DFT results

Formula  Symmetry  Case  Theory  Remark  ω_max(Γ) [cm-1]  measured
In2AlNSb2  I-4m2  -  DFT (LDA)  without LO-TO splitting  370  -
tetragonal SnO  -  -  r2SCAN+D3(BJ)  without LO-TO splitting  479  -
GaScCu₂O₄  P-3m1  -  MACE-MPA-0 (machine-learned potential)  without LO-TO splitting  680  -
MoCr₂O₉  Cmmm  -  PET-MAD-S 1.6 (machine-learned potential)  without LO-TO splitting  843  -
CoC₂N₂S₂  -  2D slab  MACE-MPA-0 (machine-learned potential)  without LO-TO splitting  2098  -
Al₂PSb  P3m1  in the Al₂AsSb lattice  DFT-PBE  without LO-TO splitting  372  -
GaAlSc₃N₅  Imm2  +1.5% (010) biaxial strain  DFT-PBE  without LO-TO splitting  634  -
4H-Ge  P63/mmc  +2% biaxial strain in the (0001) plane, other dimensions held  Tersoff (force field)  without LO-TO splitting  319  unstrained Ge (Fd-3m): highest zone-centre phonon 301 cm⁻¹ (Raman spectroscopy)
GaIn₃SbAs₃  Pm  -  PET-OMAD-S (machine-learned potential)  without LO-TO splitting  230  -
Rb4PtPdC4  P-3m1  -3% biaxial strain in the (0001) plane  DFT-PBEsol  without LO-TO splitting  1832  -
V₃NbO₈  Immm  -  PET-OMat-S (machine-learned potential)  without LO-TO splitting  799  -
Ti₄CN₃  Pm-3m  -  GFN1-xTB (tight binding)  without LO-TO splitting  531  -
CdMnTe2  P3m1  -  PET-OMat-S (machine-learned potential)  not the ground state; without LO-TO splitting  176  -
PtCoSi₂  P4mm  -  PET-OMat-S (machine-learned potential)  without LO-TO splitting  389  -
NbTi3Al4  P4/mmm  -  PET-OMAD-S (machine-learned potential)  without LO-TO splitting  319  -
Ti₃VSi₈  Pmm2  -  PET-OMAD-S (machine-learned potential)  without LO-TO splitting  470  -
SnPbSSe  R3m  -  PET-OMAD-S (machine-learned potential)  without LO-TO splitting  183  -
BNbO₄  I4₁/amd  -  r2SCAN+D3(BJ)  without LO-TO splitting  994  -
NiFe₅  C2/m  -  PET-OMat-S (machine-learned potential)  without LO-TO splitting  298  -
Al2O3  R3m  -3% biaxial strain in the (0001) plane, other dimensions held  DFT-PBE  without LO-TO splitting  948  unstrained Al2O3 (corundum, R-3c): highest zone-centre phonon 751 cm⁻¹ (ceramic, Raman backscattering)
AlGaIn₂Sb₄  Pmm2  -  DFT-PBE  without LO-TO splitting  287  -
SnZnS2  Cm  -  PBE+D3(BJ)  without LO-TO splitting  305  -
MoSeTe  -  2D slab  Stillinger-Weber (force field)  without LO-TO splitting  379  -
1T-HfSe2  P-3m1  -2% biaxial strain in the (0001) plane  DFT (LDA)  without LO-TO splitting  228  -
SnGe₂Si₃N₈  C2/m  +2.4% uniaxial deformation along [100]  DFT-PBEsol  without LO-TO splitting  837  -
Pt₃PdCo₃  R3  -  EAM (force field)  without LO-TO splitting  236  -
NiSi₂  Fm-3m  [001]–[110] shear strain: +5.4%  GFN1-xTB (tight binding)  without LO-TO splitting  215  -
Sc2InGaSe6  P-3m1  -  MACE-MPA-0+D3(BJ) (machine-learned potential)  without LO-TO splitting  331  -
NiPd₂Co  Cm  -  MACE-MPA-0 (machine-learned potential)  without LO-TO splitting  230  -
half-Heusler BiPtLa  F-43m  -  CHGNet 0.3.0 (machine-learned potential)  without LO-TO splitting  90  -
IrPt3GeSi3  Pm  -  SevenNet-0 (machine-learned potential)  without LO-TO splitting  331  -
cubic BAs  -  -  GFN1-xTB (tight binding)  without LO-TO splitting  703  highest zone-centre phonon 697.7 cm⁻¹ (zinc blende, single crystal, Raman spectroscopy)